Simulation summary

| compound | symmetry | system | functional | remark | result | observed |
|---|---|---|---|---|---|---|
| CuAu-ordered Al0.5In0.5As | P-4m2, No. 115 | - | HSE06@PBE | - | computed minimum vertical band gap 1.396 eV | - |
| orthorhombic ScAgCrO4 | Imma, No. 74 | - | PBE+U | - | formation energy -2.31 eV per atom | - |
| Pt3Zn5 | Pmm2 | - | MACE-MPA-0 (machine-learned potential) | - | lowest optical phonon frequency at Γ (imaginary shown as negative) 59.92 1/cm | - |
| trigonal ordered InSe0.75S0.25 | P3m1, No. 156 | - | HSE06@PBE | - | computed bandgap energy 1.07 eV | - |
| cubic NbCo3 | Pm-3m, No. 221 | at the lattice parameters of NbIr3 | PET-OMat-S (machine-learned potential) | - | bulk modulus B_0 64 GPa | - |
| rhombohedral RuCo3Si8 | R-3m, No. 166 | under 7.5 GPa | r²SCAN | - | volume 12.6 Å3/atom | - |
| beta-titanium | - | - | rev-vdW-DF2 | - | volume 16.9 Å3/atom | volume 17.68 Å³/atom (298 K, diffraction) |
| cubic MnSn3Te4 | Pm-3m, No. 221 | - | AM05 | - | magnetic moment per atom 0.00 μB/atom | - |
| tetragonal Fe2PdNi | P4/mmm, No. 123 | - | PBEsol | doubtful | average band velocity magnitude at E_F 4.753 10⁵ m/s | - |
| tetragonal Mg4Bi2Se | P4/mmm, No. 123 | - | PBEsol | - | electronic density of states near the Fermi level (within about 0.2 eV) 0.381 states/eV per atom | - |
| monoclinic LaTaO4 (lanthanum tantalate) | P2/c, No. 13 | shear strain of +6.75% between the [001] and [010] directions | PET-OMat-S (machine-learned potential) | - | strain-induced change in total energy 12.66 meV atom⁻¹; shear stress σ_s 4.244 GPa | - |
| tetragonal Bi2O2S (bismuth oxysulfide) | I4/mmm, No. 139 | at the lattice parameters of Bi2O2Se | PET-OMAD-S (machine-learned potential) | - | single-crystal elastic constant C11 147.4 GPa; single-crystal elastic constant C12 50.21 GPa; single-crystal elastic constant C13 35.17 GPa; single-crystal elastic constant C33 116.8 GPa; single-crystal elastic constant C44 -16.75 GPa | - |
| monoclinic ordered MoS1.75Se0.25 | Pm, No. 6 | ε_biax = -3% in the (001) plane | GFN1-xTB (tight binding) | doubtful: it relaxed to a cell whose proportions differ from the given one's by over 8% | volume 17.3 Å3/atom | - |
| anatase HfO2 | I41/amd | - | PW91 | doubtful: it includes the strain energy of another functional's geometry | formation energy -3.55 eV per atom | HfO2 (phase not stated): formation enthalpy -271 kcal/mol (298 K) |
| hexagonal ZrSe | P6_3/mmc, No. 194 | at the lattice parameters of ZrTe | r²SCAN | doubtful | average band velocity magnitude at E_F 3.113 10⁵ m/s | - |
| orthorhombic NaScBi2Sb2 | Amm2, No. 38 | - | PET-MAD-S 1.6 (machine-learned potential) | without LO-TO splitting | ω_max(Γ) 165 1/cm | - |
| orthorhombic Ru5Pt3 | Pmm2, No. 25 | -1% axial strain in the [100] direction | PBE | - | distance from platinum to the furthest atom in its first coordination sphere 2.880 Å; mean transverse normal strain 0.283 % | - |
| orthorhombic VTaSi4 | Amm2, No. 38 | - | PBEsol | - | electronic density of states near the Fermi level (within about 0.2 eV) 0.572 states/eV per atom | - |
| trigonal AlTaC2 | P3m1, No. 156 | - | PET-OMat-S (machine-learned potential) | - | formation energy 0.02 eV per atom | - |
| InGa7Te3Se5 | P3m1 | +1.12% shear strain between [11-20] and [0001] | PBE+D3(BJ) | - | strain-induced change in total energy 0.101 meV atom⁻¹; shear stress σ_s 0.106 GPa | - |
| hexagonal HgGaTe2 | P-6m2, No. 187 | at the lattice parameters of InGaTe2 | PBE+D3(BJ) | - | average nearest-neighbor distance 2.699 Å; mean distance between the mercury site and the 4 closest atoms 2.819 Å | - |
| TiSnS4 | Imma | +0.5% uniaxial strain along [001] | PBE | - | distance from tin to the furthest atom in its first coordination sphere 2.640 Å; mean transverse normal strain -0.142 % | - |
| AlGaB2N4 | Amm2 | -1% uniaxial strain along [001] | PBEsol | - | orientationally averaged effective hole mass (harmonic average) 0.621 m0; strain-induced change in total energy 1.072 meV atom⁻¹; axial stress under uniaxial loading (tensile positive) -4.029 GPa | - |
| SrCaSn2O6 | P4/mmm | - | PBE | - | computed minimum vertical band gap 2.052 eV | - |